First-principles data

As measured, Fe2O4Si (Fd-3m) has a = 8.235 Å (gamma (spinel), powder, 298 K, X-ray diffraction in diamond anvil cell) and a density of 4.849 g/cm³ (γ (spinel), 296 K, X-ray diffraction). PBE gives gamma-Fe<sub>2</sub>O<sub>4</sub>Si in Fd-3m a lattice constant a of 8.253 Å, a density of 4.816 g/cm³, a mean distance to the nearest neighbour of 1.798 Å, a shortest distance from Si to its first shell of neighbours of 1.662 Å and a longest distance from Si to its first shell of neighbours of 1.662 Å.